Relaxed structures from a DFT study of interstitial Ru in PbZrO3 (Pbam)

They can include metastable forms and reference structures, such as a clean host or a free molecule. Learned potentials proposed many of the starting structures, and made any amorphous part.

A periodic cell (O96Pb32RuZr32, charge +3, atomic moments summing to 1 μB), relaxed in r2SCAN:
161
Lattice="0 11.8259 -8.2202 0 -11.8259 -8.2202 -11.8314 0 -8.2202" pbc="T T T"
O -8.843 -0.07 -22.474
O -10.534 -1.852 -20.544
O -10.21 4.081 -20.546
Pb -10.649 1.455 -20.413
O -8.992 0.057 -18.655
O -5.843 0.12 -18.596
Zr -10.412 -7.37 -18.491
Zr -10.328 -1.5 -18.486
Zr -7.547 1.459 -18.497
Zr -10.409 4.452 -18.489
O -3.083 0.092 -18.424
O -6.129 -2.796 -18.309
O -11.598 2.771 -18.292
O -5.75 2.846 -18.271
O -8.662 3.147 -18.29
O -11.658 -9.005 -18.235
O -9.055 -3.058 -18.204
Pb -4.689 1.291 -17.027
Pb -10.596 -10.316 -16.475
Pb -7.135 -1.485 -16.463
Pb -10.105 7.428 -16.459
Pb -7.676 -7.422 -16.408
O -10.016 -7.035 -16.432
O -7.699 -4.772 -16.432
Pb -10.111 -4.409 -16.439
O -4.729 -1.286 -16.447
O -10.689 -1.123 -16.429
O -1.124 1.107 -16.426
O -7.237 1.226 -16.447
Pb -10.612 1.509 -16.392
Pb -7.641 4.334 -16.439
O -10.047 4.761 -16.438
O -7.677 7.08 -16.44
O -11.709 -8.94 -14.669
O -8.711 -8.736 -14.615
O -9.108 -3.12 -14.608
O -3.166 -3.143 -14.591
O -6.166 -2.756 -14.573
O -0.222 -2.805 -14.62
O -11.65 2.818 -14.593
O -5.811 2.93 -14.551
O -2.92 2.942 -14.605
O -8.694 3.111 -14.609
O -9.099 8.722 -14.646
Zr -7.507 -10.37 -14.38
Zr -10.403 -7.375 -14.367
Zr -4.505 -7.361 -14.365
Zr -7.356 -4.442 -14.383
Zr -4.407 -1.569 -14.398
Zr -10.298 -1.473 -14.384
Zr -7.499 1.471 -14.377
Ru -4.381 1.497 -14.428
Zr -1.383 1.467 -14.363
Zr -10.405 4.441 -14.379
Zr -7.387 7.374 -14.391
Zr -10.322 10.338 -14.391
O -11.749 -5.835 -14.26
O -2.968 0.005 -14.306
Zr -4.502 4.551 -14.346
O -5.876 -5.85 -14.208
O -8.884 -0.01 -14.24
O -5.841 0.09 -14.189
O -11.826 5.909 -14.237
O -5.882 6.007 -14.203
O -8.834 -5.929 -13.983
O -2.951 -5.921 -13.985
O 0.001 -0.006 -13.977
O -8.871 5.921 -13.994
O -2.918 5.885 -14.022
Pb -7.118 10.234 -12.469
Pb -4.811 -10.288 -12.448
Pb -1.801 -7.394 -12.363
Pb -10.051 -4.444 -12.363
Pb -10.072 7.348 -12.35
Pb -4.086 7.412 -12.38
O -7.246 -10.064 -12.325
O -4.274 -7.737 -12.308
Pb -7.718 -7.377 -12.304
Pb -4.123 -4.489 -12.337
O -1.603 -4.101 -12.323
O -7.562 -4.028 -12.327
O -10.543 -1.836 -12.328
O -4.64 -1.796 -12.342
Pb -7.083 -1.557 -12.277
Pb -1.153 -1.526 -12.325
Pb -10.691 1.464 -12.337
O -7.328 1.806 -12.312
O -1.31 1.859 -12.322
O -10.202 4.081 -12.317
O -4.279 4.151 -12.304
Pb -7.722 4.382 -12.307
O -7.601 7.82 -12.331
O -4.633 10.077 -12.335
Pb -1.79 4.399 -12.208
Pb -4.702 1.546 -11.795
O -8.884 -5.889 -10.659
O -0.08 -0.037 -10.654
O -8.909 5.953 -10.66
O -2.958 -5.924 -10.624
O -5.945 0.032 -10.629
O -2.987 5.947 -10.609
O -3.139 0.172 -10.489
O -5.923 -5.894 -10.443
O -0.021 -5.933 -10.367
O -8.949 0.021 -10.373
O -5.967 5.91 -10.399
O -0.04 5.867 -10.411
Zr -1.519 -10.365 -10.261
Zr -4.501 -7.344 -10.257
Zr -1.424 -4.454 -10.276
Zr -7.359 -4.441 -10.274
Zr -10.345 -1.493 -10.265
Zr -4.4 -1.504 -10.281
Zr -7.544 1.449 -10.279
Zr -1.523 1.472 -10.258
Zr -4.496 4.537 -10.262
Zr -7.379 7.393 -10.277
Zr -1.412 7.377 -10.27
Zr -4.402 10.262 -10.3
O -3.134 -3.061 -10.063
O -6.154 -2.752 -10.111
O -5.62 2.739 -10.149
O -2.729 3.148 -10.124
O -3.121 8.731 -10.057
O -9.064 -3.071 -10.015
O -0.195 -2.829 -10.018
O -8.65 3.149 -10.04
O -0.175 8.976 -9.988
O -2.842 -8.787 -9.926
Pb -1.783 -7.442 -8.247
O -4.152 -6.979 -8.194
O -1.811 -4.753 -8.212
Pb -4.166 -4.392 -8.218
Pb -7.174 -1.512 -8.208
Pb -1.221 -1.531 -8.205
O -4.747 -1.189 -8.233
O -10.691 -1.11 -8.211
O -7.116 1.209 -8.224
O -1.202 1.171 -8.218
Pb -1.746 4.385 -8.196
O -4.145 4.761 -8.204
O -1.8 7.028 -8.21
Pb -4.16 7.413 -8.229
Pb -1.25 10.325 -8.233
Pb -4.746 1.46 -8.094
O -0.256 -2.763 -6.381
O -2.778 3.107 -6.369
O -3.208 -3.138 -6.338
O -6.212 -2.724 -6.306
O -5.735 2.828 -6.313
Zr -1.408 -4.466 -6.16
Zr -4.383 -1.458 -6.18
Zr -1.544 1.476 -6.151
Zr -1.41 7.369 -6.16
O -2.954 -0.009 -6.055
O -5.875 0.065 -5.912
O -0.005 0.016 -5.778
Pb -1.15 -1.498 -4.183
O -1.616 -4.1 -4.105
O -1.373 1.825 -4.087
O -0.063 -0.029 -2.425

A periodic cell (O96Pb32RuZr32, charge +5, atomic moments summing to 2.8 μB), relaxed in r2SCAN:
161
Lattice="0 11.8259 -8.2202 0 -11.8259 -8.2202 -11.8314 0 -8.2202" pbc="T T T"
O -8.831 -0.096 -22.456
O -10.541 -1.861 -20.541
O -10.202 4.067 -20.542
Pb -10.615 1.467 -20.355
O -9.018 0.076 -18.644
O -5.894 0.06 -18.625
Zr -10.411 -7.378 -18.486
Zr -10.33 -1.513 -18.479
Zr -7.554 1.452 -18.492
Zr -10.399 4.451 -18.489
O -3.134 0.127 -18.413
O -6.099 -2.835 -18.262
O -11.579 2.747 -18.317
O -5.71 2.791 -18.286
O -8.642 3.153 -18.292
O -11.637 -9.036 -18.241
O -9.026 -3.039 -18.181
Pb -4.712 1.214 -17.084
Pb -10.564 -10.342 -16.51
Pb -7.183 -1.524 -16.511
Pb -10.111 7.427 -16.454
Pb -7.667 -7.437 -16.412
O -10.008 -7.045 -16.428
O -7.703 -4.79 -16.429
Pb -10.115 -4.427 -16.435
O -4.741 -1.211 -16.438
O -10.691 -1.127 -16.427
O -1.131 1.107 -16.422
O -7.18 1.212 -16.431
Pb -10.622 1.49 -16.39
Pb -7.654 4.374 -16.444
O -10.03 4.75 -16.436
O -7.676 7.06 -16.435
O -11.711 -8.924 -14.671
O -8.71 -8.742 -14.61
O -9.114 -3.137 -14.602
O -3.143 -3.134 -14.606
O -6.176 -2.751 -14.597
O -11.648 2.808 -14.589
O -2.998 2.834 -14.582
O -8.674 3.113 -14.594
O -9.105 8.699 -14.633
O -5.719 2.848 -14.533
Zr -7.517 -10.375 -14.375
Zr -10.387 -7.371 -14.363
Zr -4.506 -7.373 -14.362
Zr -7.363 -4.464 -14.387
Zr -4.44 -1.657 -14.401
Zr -10.306 -1.49 -14.383
Zr -7.555 1.462 -14.367
Ru -4.373 1.489 -14.423
Zr -1.289 1.476 -14.364
Zr -10.411 4.433 -14.372
Zr -7.386 7.378 -14.382
Zr -10.318 10.325 -14.389
O -11.736 -5.831 -14.266
O -8.877 -0.032 -14.254
O -3.045 0.081 -14.32
Zr -4.465 4.618 -14.334
O -11.822 5.897 -14.251
O -5.871 -5.853 -14.211
O -5.756 0.172 -14.207
O -5.901 5.977 -14.192
O -8.828 -5.934 -13.976
O -2.965 -5.917 -13.987
O -0.019 -0.043 -13.994
O -8.87 5.91 -13.984
O -2.889 5.852 -14.011
Pb -4.81 -10.289 -12.464
Pb -7.121 10.265 -12.494
Pb -10.057 -4.448 -12.367
O -4.656 -1.759 -12.354
Pb -10.069 7.346 -12.381
O -7.26 -10.072 -12.316
O -4.284 -7.727 -12.302
Pb -7.704 -7.399 -12.299
Pb -1.804 -7.435 -12.349
Pb -4.134 -4.552 -12.322
O -1.591 -4.12 -12.32
O -7.554 -4.033 -12.326
O -10.548 -1.849 -12.326
Pb -1.139 -1.555 -12.312
Pb -10.714 1.465 -12.321
O -7.281 1.77 -12.323
O -1.325 1.849 -12.328
O -10.215 4.083 -12.313
O -4.286 4.108 -12.31
Pb -7.73 4.412 -12.294
Pb -4.076 7.447 -12.345
O -7.606 7.812 -12.325
O -4.618 10.051 -12.327
Pb -7.117 -1.622 -12.204
Pb -1.747 4.415 -12.146
Pb -4.682 1.544 -11.705
O -8.887 -5.893 -10.651
O -8.924 5.949 -10.657
O -2.981 -5.913 -10.606
O -0.091 -0.055 -10.648
O -5.941 0.028 -10.582
O -2.989 5.937 -10.61
O -3.146 0.172 -10.484
O -5.934 -5.925 -10.429
O -8.963 0.023 -10.366
O -0.058 5.834 -10.424
O -5.969 5.903 -10.405
O -0.092 -6.007 -10.288
Zr -7.363 -4.466 -10.267
Zr -1.424 -4.451 -10.283
Zr -10.348 -1.506 -10.266
Zr -4.4 -1.517 -10.28
Zr -7.549 1.442 -10.28
Zr -1.515 1.463 -10.262
Zr -4.498 4.534 -10.271
Zr -7.387 7.382 -10.278
Zr -1.404 7.368 -10.262
Zr -4.415 10.228 -10.296
Zr -1.516 -10.359 -10.243
Zr -4.489 -7.36 -10.238
O -3.122 -3.063 -10.053
O -6.157 -2.756 -10.14
O -5.635 2.744 -10.113
O -2.733 3.137 -10.131
O -3.119 8.715 -10.068
O -2.793 -8.743 -9.969
O -9.05 -3.068 -10.02
O -0.185 -2.844 -10.021
O -8.657 3.137 -10.045
O -0.163 8.955 -9.96
Pb -1.705 -7.337 -8.325
O -4.133 -7.014 -8.176
O -1.819 -4.78 -8.207
Pb -4.162 -4.376 -8.231
Pb -7.172 -1.506 -8.203
Pb -1.221 -1.523 -8.202
O -4.74 -1.224 -8.232
O -10.681 -1.114 -8.208
O -7.134 1.197 -8.218
O -1.197 1.173 -8.218
Pb -1.746 4.37 -8.187
O -4.144 4.758 -8.207
O -1.801 7.006 -8.212
Pb -4.162 7.344 -8.239
Pb -1.227 10.3 -8.223
Pb -4.756 1.445 -8.071
O -0.253 -2.772 -6.386
O -2.78 3.103 -6.358
O -0.209 8.995 -6.408
O -3.206 -3.158 -6.337
O -6.211 -2.734 -6.299
O -5.738 2.811 -6.301
Zr -1.398 -4.463 -6.151
Zr -4.378 -1.472 -6.178
Zr -1.408 7.35 -6.159
O -2.958 -0.014 -6.056
Zr -1.543 1.468 -6.148
O -5.884 0.042 -5.903
O -0.011 0.002 -5.779
Pb -1.156 -1.484 -4.184
O -1.612 -4.109 -4.101
O -1.369 1.816 -4.083
O -0.082 -0.048 -2.417

A periodic cell (O96Pb32RuZr32, charge +2), relaxed in r2SCAN with forces of up to 0.10 eV/Å left:
161
Lattice="0 11.8259 -8.2202 0 -11.8259 -8.2202 -11.8314 0 -8.2202" pbc="T T T"
O -8.857 0 -22.45
O -10.531 -1.855 -20.56
O -10.196 4.066 -20.55
Pb -10.66 1.477 -20.518
O -5.91 0.007 -18.862
O -8.89 -0.002 -18.653
O -11.829 5.9 -18.663
Zr -10.4 -7.376 -18.502
Zr -10.315 -1.483 -18.491
Zr -7.481 1.443 -18.524
Zr -10.407 4.436 -18.497
O -11.632 2.803 -18.253
O -8.679 3.089 -18.26
O -9.061 -3.083 -18.229
O -6.13 -2.805 -18.247
O -5.739 2.852 -18.167
Pb -10.557 -10.28 -16.442
Pb -7.658 -7.435 -16.441
O -10.051 -7.053 -16.441
O -7.697 -4.775 -16.441
Pb -10.09 -4.392 -16.44
Pb -7.191 -1.547 -16.439
O -4.639 -1.302 -16.44
O -10.649 -1.134 -16.441
Ru -2.958 -0.001 -16.441
O -7.079 1.133 -16.441
Pb -10.604 1.531 -16.441
Pb -4.878 1.78 -16.442
Pb -7.667 4.401 -16.441
O -10.058 4.762 -16.441
O -7.691 7.063 -16.441
Pb -10.081 7.424 -16.44
O -8.688 -8.745 -14.652
O -9.058 -3.081 -14.655
O -5.736 2.85 -14.714
O -11.618 -9.021 -14.634
O -3.173 -3.139 -14.552
O -6.127 -2.806 -14.634
O -11.63 2.801 -14.628
O -8.676 3.09 -14.621
O -2.742 3.139 -14.552
O -9.07 8.735 -14.621
Zr -7.433 -10.345 -14.39
Zr -10.399 -7.376 -14.38
Zr -4.501 -7.376 -14.389
Zr -7.348 -4.451 -14.38
Zr -10.314 -1.482 -14.391
Zr -7.48 1.443 -14.358
Zr -10.407 4.435 -14.385
Zr -4.469 4.497 -14.356
Zr -7.341 7.39 -14.385
Zr -10.267 10.382 -14.357
Zr -4.418 -1.514 -14.346
O -2.957 -0.001 -14.283
Zr -1.497 1.514 -14.346
O -5.912 -5.9 -14.234
O -8.889 -0.002 -14.229
O -11.829 5.899 -14.218
O -5.92 5.924 -14.223
O -8.874 -5.913 -14.002
O -2.948 -5.934 -14.001
O -5.91 0.006 -14.02
O -0.005 -0.007 -14.02
O -8.874 5.912 -14.011
O -2.968 5.933 -14.002
Pb -4.752 -10.367 -12.353
Pb -10.66 1.478 -12.365
Pb -7.088 10.347 -12.364
O -7.217 -9.972 -12.321
O -4.317 -7.756 -12.337
Pb -7.708 -7.364 -12.315
Pb -1.785 -7.402 -12.326
Pb -10.04 -4.465 -12.314
Pb -4.131 -4.424 -12.335
O -7.552 -4.067 -12.33
O -1.601 -4.07 -12.325
O -10.531 -1.855 -12.322
O -4.602 -1.848 -12.311
Pb -7.088 -1.479 -12.297
Pb -1.164 -1.461 -12.308
Pb -4.753 1.459 -12.309
O -1.314 1.847 -12.312
O -7.217 1.853 -12.34
O -10.195 4.066 -12.331
O -4.316 4.07 -12.325
Pb -1.785 4.425 -12.336
Pb -7.708 4.462 -12.347
Pb -10.04 7.361 -12.347
Pb -4.131 7.402 -12.325
O -7.551 7.759 -12.331
O -4.601 9.978 -12.349
O -8.873 -5.914 -10.651
O -2.968 -5.893 -10.659
O -5.907 0.01 -10.666
O -0.009 -0.01 -10.666
O -8.874 5.912 -10.659
O -2.947 5.891 -10.66
O -5.919 -5.9 -10.439
O -0.004 -5.927 -10.43
O -8.858 -0.001 -10.431
O -2.958 -0.001 -10.437
O -5.912 5.927 -10.427
Zr -4.47 -7.328 -10.306
Zr -1.416 -4.452 -10.273
Zr -7.341 -4.436 -10.277
Zr -4.38 -1.464 -10.262
Zr -10.268 -1.444 -10.304
Zr -7.433 1.481 -10.271
Zr -1.537 1.464 -10.263
Zr -4.501 4.451 -10.273
Zr -1.447 7.328 -10.306
Zr -7.349 7.375 -10.281
Zr -4.419 10.311 -10.315
O -2.745 -8.689 -10.11
O -3.176 8.684 -10.111
O -9.072 -3.093 -10.041
O -3.148 -3.092 -10.018
O -6.118 -2.802 -10.033
O -0.198 -2.814 -10.029
O -11.621 2.806 -10.028
O -5.723 2.815 -10.028
O -8.691 3.079 -10.009
O -2.772 3.089 -10.016
O -0.182 8.976 -9.948
O -1.277 -10.526 -8.221
Pb -1.733 -7.463 -8.221
O -4.131 -7.123 -8.221
O -1.779 -4.795 -8.221
Pb -4.158 -4.372 -8.22
Pb -7.143 -1.532 -8.22
Pb -1.227 -1.531 -8.22
O -10.669 -1.135 -8.221
O -4.744 -1.128 -8.221
O -7.098 1.132 -8.221
O -1.172 1.128 -8.221
Pb -4.689 1.53 -8.222
Pb -1.759 4.371 -8.222
O -4.138 4.794 -8.221
O -1.784 7.122 -8.221
Pb -4.184 7.46 -8.22
Pb -1.038 10.045 -8.219
O -0.179 8.974 -6.493
O -3.145 -3.09 -6.424
O -6.115 -2.804 -6.409
O -0.195 -2.816 -6.413
O -5.72 2.813 -6.413
O -2.769 3.091 -6.424
Zr -1.415 -4.452 -6.168
Zr -4.38 -1.464 -6.179
Zr -1.536 1.464 -6.179
Zr -1.447 7.327 -6.135
O -0.005 -5.928 -6.011
O -2.958 0 -6.005
O -5.907 0.009 -5.775
O -0.009 -0.011 -5.776
O -1.601 -4.07 -4.117
Pb -1.164 -1.461 -4.133
O -1.314 1.847 -4.13
O -0.005 -0.007 -2.422
O -2.958 -0.001 -2.158
Zr -1.498 1.514 -2.096

A periodic cell (O48Pb16RuZr16, charge +4, atomic moments summing to 1.9 μB), relaxed in r2SCAN:
81
Lattice="-5.9157 0 8.2202 5.9157 0 8.2202 0 11.8259 0" pbc="T T T"
O -0.177 8.977 1.683
O 0.225 2.786 1.917
Zr -1.454 7.388 2.034
Zr 1.433 4.534 2.133
Zr 1.365 10.252 2.127
O -0.077 5.883 2.213
O -0.043 11.801 2.416
Pb 1.174 1.508 3.92
Pb -1.786 4.429 3.961
O -1.31 1.865 4.073
O 1.582 4.086 4.135
O -1.618 7.783 4.087
O 1.273 9.998 4.145
Pb 1.755 7.418 4.227
Pb -1.217 10.352 4.306
O 0.005 0.067 5.81
O 2.929 5.948 5.783
O -2.983 5.939 5.943
O 0.044 5.982 6.019
Zr -1.403 1.617 6.088
Zr -1.463 7.328 6.087
O 2.921 0.041 6.225
Zr 4.356 1.458 6.185
Zr 1.418 4.474 6.188
Zr 1.53 10.399 6.178
O -2.98 0.024 6.281
O 3.176 3.154 6.342
O -0.257 9.08 6.306
O -2.788 3.097 6.353
O -3.15 8.783 6.353
O 2.755 8.757 6.381
O 0.143 2.887 6.53
Ru -2.974 0.024 8.22
O -1.356 1.257 8.219
O 4.799 1.292 8.221
Pb 1.257 1.433 8.226
Pb -4.777 2.034 8.225
Pb -1.798 4.288 8.219
O -4.34 4.406 8.22
Pb 4.181 4.461 8.222
O 1.814 4.827 8.22
O 4.078 7.025 8.221
Pb 1.708 7.402 8.215
O -1.616 7.465 8.219
Pb -4.145 7.58 8.218
Pb -1.171 9.84 8.211
Pb 4.606 10.397 8.21
O -4.59 10.615 8.22
O 1.076 10.584 8.217
O 0.126 2.904 9.902
O -2.797 3.091 10.079
O 3.151 3.132 10.09
O 2.724 8.729 10.077
O -3.161 8.776 10.093
O -0.271 9.091 10.131
O -2.975 0.022 10.158
O 2.943 0.015 10.213
Zr 4.352 1.461 10.257
Zr 1.422 4.471 10.254
Zr -1.458 7.325 10.346
Zr 1.526 10.403 10.256
Zr -1.403 1.621 10.353
O 0.067 6.004 10.419
O -2.98 5.943 10.5
O 0.017 0.079 10.615
O 2.944 5.932 10.658
Pb -1.221 10.347 12.114
Pb 1.752 7.428 12.175
O 1.581 4.079 12.309
O 1.265 10.004 12.291
O -1.302 1.861 12.368
O -1.616 7.789 12.35
Pb 1.18 1.512 12.535
Pb -1.784 4.423 12.507
O -0.056 11.789 14.036
O -0.106 5.856 14.234
Zr 1.428 4.538 14.311
Zr 1.365 10.248 14.309
Zr -1.458 7.392 14.404
O 0.237 2.774 14.523
O -0.159 8.96 14.764

A periodic cell (O48Pb16RuZr16, charge -2), relaxed in r2SCAN with forces of up to 0.11 eV/Å left:
81
Lattice="-5.9157 0 8.2202 5.9157 0 8.2202 0 11.8259 0" pbc="T T T"
O -0.149 8.963 1.737
O 0.181 2.789 1.957
Zr -1.481 1.452 2.06
Zr 1.408 4.443 2.112
Zr -1.428 7.381 2.066
O -0.035 5.897 2.209
O -0.045 11.77 2.432
O -1.439 1.765 4.062
Pb -1.88 4.362 4.08
O -1.631 7.745 4.117
O 1.3 9.937 4.106
Pb 1.16 1.584 4.16
O 1.612 4.142 4.193
Pb 1.789 7.307 4.215
Pb -1.229 10.446 4.161
O 2.978 5.917 5.777
O -0.043 11.81 5.772
O -2.944 5.889 5.881
O -2.969 11.773 5.873
O 2.912 0.015 5.997
O 0.058 2.861 6.119
O 0.065 6.001 6.143
Zr -1.43 7.408 6.143
Zr -4.392 10.371 6.13
Zr 1.503 10.352 6.122
Zr -1.567 1.479 6.176
O -2.89 3.041 6.229
O 2.756 8.727 6.322
Zr 1.396 4.425 6.381
O -3.141 8.756 6.435
O -0.217 9.046 6.357
O 3.148 3.088 6.452
O -1.585 1.031 8.218
O 4.911 1.175 8.218
Pb 1.992 1.297 8.224
Pb -4.602 1.664 8.219
Ru -0.098 2.719 8.214
O -4.382 4.524 8.219
Pb 4.316 4.494 8.219
Pb -1.845 4.663 8.209
O 2.12 5.166 8.219
O 4.187 7.134 8.218
O -1.737 7.181 8.218
Pb -4.181 7.54 8.218
Pb 1.718 7.488 8.217
Pb -1.222 10.307 8.22
Pb 4.785 10.28 8.219
O 1.198 10.647 8.218
O -4.689 10.717 8.218
O 3.149 3.09 9.981
O -3.14 8.757 10.002
Zr 1.397 4.426 10.059
O 2.755 8.724 10.114
O -0.215 9.042 10.078
O -2.891 3.039 10.214
Zr -1.567 1.481 10.259
O 0.059 2.858 10.312
O 0.063 5.999 10.296
Zr -1.431 7.405 10.293
Zr 1.504 10.349 10.313
Zr -4.392 10.372 10.307
O 2.918 0.007 10.447
O -2.95 5.892 10.56
O -2.962 11.768 10.562
O 2.976 5.917 10.66
O -0.04 11.809 10.663
O 1.613 4.139 12.246
Pb 1.786 7.306 12.224
Pb 1.159 1.579 12.278
O -1.63 7.743 12.32
O 1.298 9.932 12.33
Pb -1.229 10.446 12.271
O -1.433 1.761 12.373
Pb -1.882 4.359 12.354
O -0.047 11.766 14.004
O -0.031 5.9 14.229
Zr 1.409 4.442 14.323
Zr -1.481 1.451 14.375
Zr -1.426 7.382 14.372
O 0.184 2.787 14.482
O -0.147 8.962 14.701

A periodic cell (O48Pb16RuZr16, charge -2), relaxed in r2SCAN with forces of up to 0.18 eV/Å left:
81
Lattice="-5.9157 0 8.2202 5.9157 0 8.2202 0 11.8259 0" pbc="T T T"
O -0.278 3.239 1.935
O -0.245 9.096 1.939
Ru 1.335 1.645 2.021
Zr -1.433 7.401 2.041
Zr 1.381 4.476 2.054
O -0.042 0.022 2.219
O 0.175 6.164 2.237
Pb 1.735 7.476 3.896
O -1.684 1.797 4.103
O 1.619 4.199 4.14
Pb -1.792 4.429 4.104
O -1.701 7.723 4.082
O 1.405 10.118 4.073
Pb -1.104 10.274 4.078
Pb 1.562 1.539 4.582
O 0.008 0.016 5.814
O -2.929 5.854 5.771
O 3.01 5.867 5.848
O -0.017 5.946 6.035
O 3.025 11.719 6.047
Zr -1.492 1.436 6.103
Zr -4.404 10.287 6.118
O -2.91 11.727 6.073
Zr 4.38 1.462 6.204
Zr 1.373 4.487 6.183
Zr -1.44 7.383 6.154
O -0.175 8.983 6.17
Zr 1.533 10.314 6.172
O -3.202 8.642 6.279
O -0.02 2.97 6.432
O 3.062 3.058 6.401
O 2.776 8.718 6.413
O -2.888 3.017 6.508
Pb -4.444 1.341 7.687
O -1.339 1.099 8.221
O 4.63 1.204 8.192
Pb -1.771 4.266 8.204
O -4.245 4.831 8.216
O 1.703 4.836 8.224
O 4.168 7.072 8.216
O -1.779 7.165 8.204
Pb 1.736 7.438 8.203
Pb -1.291 10.339 8.25
O -4.621 10.49 8.204
O 1.145 10.554 8.189
Pb 4.092 4.332 8.258
Pb -4.249 7.525 8.279
Pb 4.711 10.437 8.386
Pb 1.143 1.491 8.5
O 2.829 2.885 9.877
O -2.957 3.038 10.041
O -0.068 2.966 9.995
O 2.73 8.669 10.009
O -3.278 8.594 10.126
O -0.237 9.052 10.11
O 3.075 11.672 10.243
Zr -1.747 1.322 10.276
Zr 4.377 1.515 10.285
Zr 1.357 4.433 10.278
Zr -1.436 7.386 10.251
Zr 1.537 10.353 10.251
Zr -4.278 10.576 10.274
O -2.288 11.124 10.328
O 0.07 6.014 10.43
O 0.228 0.198 10.458
O 3.087 5.756 10.559
O -2.883 5.859 10.653
Pb 1.082 1.507 12.274
O -1.409 1.66 12.299
O 1.65 4.085 12.307
O -1.647 7.77 12.319
O 1.361 10.017 12.287
Pb -1.225 10.233 12.32
Pb -1.845 4.497 12.397
Pb 1.775 7.389 12.378
O 0.065 0.042 14.089
O 0.036 5.984 14.136
Zr 1.386 4.484 14.387
Zr -1.448 7.398 14.385
O 0.042 2.945 14.457
O -0.168 8.981 14.557

A periodic cell (O48Pb16RuZr16, charge -4), relaxed in r2SCAN with forces of up to 0.25 eV/Å left:
81
Lattice="-5.9157 0 8.2202 5.9157 0 8.2202 0 11.8259 0" pbc="T T T"
O -0.154 8.966 1.777
O 0.099 2.812 2.012
Zr 1.414 4.462 2.137
Zr -1.449 7.394 2.052
O -0.095 5.862 2.168
O 0.026 0.003 2.382
Pb -1.853 4.342 3.906
Pb 1.092 1.65 3.995
O -1.452 1.757 4.047
O -1.657 7.692 4.122
O 1.375 9.924 4.106
O 1.577 4.205 4.188
Pb -1.302 10.444 4.154
Pb 1.729 7.399 4.378
O 3.229 11.496 5.695
O 2.957 5.946 5.789
O -0.028 11.803 5.771
O -2.891 11.707 5.859
O -0.001 2.914 6.124
O -2.92 5.83 6.087
O 0.112 6.052 6.126
Zr -1.437 7.416 6.131
Zr -4.39 10.395 6.104
Zr 1.525 10.474 6.122
Zr 4.272 1.408 6.201
Zr -1.561 1.489 6.169
O -3.027 2.896 6.199
O 3.239 3.263 6.319
O 2.699 8.672 6.29
Zr 1.385 4.427 6.394
O -0.158 8.995 6.405
O -3.095 8.778 6.493
O -1.594 1.061 8.221
O 4.859 1.245 8.221
Pb 1.959 1.256 8.229
Pb -4.623 1.809 8.218
Ru -0.131 2.771 8.222
O -4.413 4.362 8.22
Pb 4.354 4.524 8.22
Pb -1.869 4.739 8.205
O 2.122 5.162 8.219
O -1.675 7.155 8.217
O 4.202 7.166 8.218
Pb 1.638 7.543 8.213
Pb -4.154 7.598 8.22
Pb -1.217 10.256 8.221
Pb 4.84 10.294 8.214
O -4.672 10.612 8.219
O 1.275 10.594 8.213
O -3.092 8.783 9.943
Zr 1.385 4.428 10.044
O -0.151 8.994 10.028
O 3.234 3.258 10.102
O 2.689 8.667 10.14
Zr 4.282 1.407 10.245
Zr -1.564 1.492 10.271
O -3.036 2.891 10.258
O -0.003 2.914 10.318
O 0.116 6.054 10.314
Zr -1.434 7.415 10.302
Zr -4.391 10.397 10.331
Zr 1.53 10.488 10.306
O -2.933 5.845 10.354
O -2.892 11.708 10.589
O 2.956 5.944 10.651
O 3.261 11.472 10.72
O -0.037 11.797 10.669
Pb 1.718 7.415 12.045
O 1.583 4.189 12.251
O -1.655 7.684 12.313
O 1.388 9.938 12.325
Pb -1.307 10.457 12.283
Pb 1.076 1.646 12.441
O -1.437 1.756 12.394
Pb -1.856 4.341 12.527
O 0.008 11.81 14.066
Zr 1.415 4.456 14.298
O -0.09 5.858 14.265
O 0.106 2.806 14.433
Zr -1.443 7.392 14.383
O -0.142 8.955 14.66
